First-principles data

According to HSE06, c-trizirconium tetranitride in I-43d, #220 has a calculated bandgap of 1.6 eV. As measured, Zr3N4 (I-43d) has a band gap of 1.6 eV (cubic Th3P4 type, direct; spectroscopy combined with theory, soft X-ray spectroscopy).
According to HSE06, rhombohedral AgBi2SbO6 in R3, #146 has a calculated bandgap of 3.9 eV.
According to HSE06, wurtz-stannite AgCd2GaSe4 in Pmn21, #31 has a calculated bandgap of 1.5 eV. In the lab, AgCd2GaSe4 (Pmn21) shows a band gap of 1.7 eV (293 K, optical absorption edge).
According to HSE06 with spin-orbit coupling, monoclinic RbBiP2S6 in P21, #4 has a calculated bandgap of 2.4 eV.
At the r2SCAN level, trigonal cesium potassium zirconium fluoride CsKZrF6 in P3m1, #156 shows a calculated bandgap of 7.7 eV.
At the r²SCANh level, SrY2S4 in Pnma shows a calculated bandgap of 2.8 eV. In the lab, it shows a band gap of 3.1 eV (orthorhombic).
At the HSE06 level, orthorhombic IrO(OH) in Pmn21, #31 shows a calculated bandgap of 3.1 eV.
At the r2SCAN level, rhombohedral MgBe2TeO6 in R-3, #148 shows a calculated bandgap of 4.1 eV.